{"formula": "θ-Fe4Al13", "sg": "#12", "xc": "vdW-DF2", "μ_spin(Fe) [Bohr magnetons]": 0.00}
{"formula": "beta-FeSO4", "xc": "r2SCAN+rVV10", "μ_spin(Fe) [Bohr magnetons]": 3.38, "experiment": "FeSO4 (orthorhombic, Cmcm): ordered moment 4.1 μB (for Fe, 4.2 K)"}
{"formula": "orthorhombic ErFeO3 (erbium iron oxide)", "sg": "#62", "xc": "RPBE", "remark": "4f moments left out", "μ_spin(Fe) [Bohr magnetons]": 3.60, "experiment": "ordered moment 4.62 μB (for Fe, 43 K, neutron powder diffraction)"}
{"formula": "hexagonal FeGe", "sg": "P6/mmm", "xc": "HSEsol", "μ_spin(Fe) [Bohr magnetons]": 2.82, "experiment": "ordered moment 1.7 μB (hexagonal, for Fe, neutron diffraction)"}
{"formula": "neodymium orthoferrite (NdFeO3)", "xc": "r2SCAN+D3", "remark": "4f moments left out", "μ_spin(Fe) [Bohr magnetons]": 3.79, "experiment": "ordered moment 4.57 μB (for Fe, 43 K, neutron powder diffraction)"}
{"formula": "tetragonal Fe2Ge3 (iron germanide)", "sg": "#116", "xc": "r2SCAN+D3", "μ_spin(Fe) [Bohr magnetons]": 1.77}
{"formula": "B2 FeAl", "xc": "DFT-PBEsol", "μ_spin(Fe) [Bohr magnetons]": 0.70, "experiment": "ordered moment 0 μB (for Fe)"}
{"formula": "cadmium ferrite (CdFe2O4)", "xc": "vdW-DF2", "μ_spin(Fe) [Bohr magnetons]": 3.61}